Task: estimate the MACE-MPA-0 (machine-learned potential) result for IrSn2 (space group Fm-3m).
Answer: ΔEf -0.29 eV per atom

Q: What does LDA give for P1 Ta1 (space group P-6m2)?
A: The ΔEf is -1.04 eV per atom.

Task: estimate the r²SCAN result for Al2 Mo1 N2 Zr3 (space group P3m1).
Answer: ΔEf -0.95 eV per atom

Task: estimate the MACE-MPA-0 (machine-learned potential) result for calcite (CaCO3).
Answer: ΔEf -2.46 eV per atom
In the lab, it shows a formation enthalpy of -1206.9 kJ/mol (calcite).

Q: What does LAK give for Ag1 In1 Te2 (space group I-42d) (remark: doubtful: it includes the strain energy of another functional's geometry)?
A: The ΔEf is -0.40 eV per atom.
Experiment gives it a formation enthalpy of -123 kJ/mol.

Task: estimate the r²SCAN result for ZrHfNb2N4 (space group P-6m2).
Answer: ΔEf -1.56 eV per atom

Task: estimate the vdW-DF-C09 result for PbAg2S2 (space group P-3m1).
Answer: ΔEf -0.37 eV per atom

Q: What does r²SCAN give for BaSi (space group Cmcm)?
A: The ΔEf is -0.53 eV per atom.
In the lab, it shows a formation enthalpy of -100 kJ/mol (give or take 0.03, by Knudsen effusion).